Simulation summary

Experimentally, LaI2 (I4/mmm) has a volume of 35.81 Å³/atom (diffraction). Calculations on LaI$_2$ (I4/mmm) with PBE+D3(BJ) yield a volume of 34.8 Å³ per atom.
Measurements on S (Fddd) find a volume of 25.78 Å³/atom (diffraction). Calculations on S (Pm$\bar{3}$m) with GGA-PBE yield a volume of 17.3 Å³ per atom.
With GGA-PBE, we obtain for CsRbCaZnBr$_6$ (F$\bar{4}$3m) a volume of 34.0 Å³ per atom.
With MACE-MPA-0+D3(BJ) (machine-learned potential), we obtain for LuSc$_2$N$_3$ (Immm) a volume of 11.9 Å³ per atom.
In the lab, Ga2O3 (C2/m) shows a volume of 10.44 Å³/atom (273 K, diffraction). With MACE-MPA-0 (machine-learned potential), we obtain for Ga$_2$O$_3$ (R$\bar{3}$) a volume of 10.5 Å³ per atom.
With GGA-PBEsol, we obtain for Sn$_6$SiGeO$_{16}$ (Immm) a volume of 11.2 Å³ per atom.
Experimentally, Ti (P63/mmc) has a volume of 17.66 Å³/atom (diffraction). Calculations on omega-phase Ti with MEAM (force field) yield a volume of 17.7 Å³ per atom.
With GGA-PBEsol, we obtain for HfNbW2O8 (Pmmm) a volume of 11.6 Å³ per atom.
Calculations on ZnCd$_5$S$_6$ (P31m) with GGA-PBE yield a volume of 25.0 Å³ per atom.
With PET-OMAD-S (machine-learned potential), we obtain for orthorhombic perovskite BaHfS$_3$ a volume of 23.9 Å³ per atom.
Calculations on AgCu$_2$Sn (P$\bar{6}$m2) with r²SCAN yield a volume of 17.8 Å³ per atom.
Calculations on zinc-blende SiGe (F$\bar{4}$3m) with MACE-MPA-0 (machine-learned potential) yield a volume of 21.7 Å³ per atom.